Calculated properties

crystal & space group & system & theory & result & lab value \\
\hline
Cs2N2O3S3 & Pm & - & revPBE & formation energy -0.6 eV/atom & - \\
intermetallic Co$_3$Pt$_2$Ni$_3$ & No. 115 & - & EAM (force field) & B$_0$ 200 GPa & - \\
intermetallic AlW & No. 156 & - & r²SCAN & formation energy 0.1 eV/atom & - \\
ZrHfSi$_2$ (zirconium hafnium silicide) & No. 47 & - & GGA-PBE & formation energy -0.5 eV/atom & - \\
In$_2$GaAlO$_6$ (indium gallium aluminum oxide) & No. 8 & -2% biaxial strain in the (001) plane & SevenNet-l3i5+D3(BJ) (machine-learned potential) & cell volume per atom 12 A^3/atom & - \\
Sb$_2$S$_3$ & No. 62 & - & CHGNet 0.3.0+D3(BJ) (machine-learned potential) & cell volume per atom 22 A^3/atom & volume = 24.41 Å³/atom (diffraction) \\
Li$_2$SnBr$_4$Cl$_2$ & No. 139 & - & r²SCAN & calculated VBM–CBM gap 2.0 eV & - \\
TeSe$_3$ & No. 123 & +1.6% uniaxial strain along [001], other dimensions held & GGA-PBEsol & electronic density of states near the Fermi level (within about 0.2 eV) 0.517 states/eV per atom; tension-positive uniaxial stress 1.917 GPa & - \\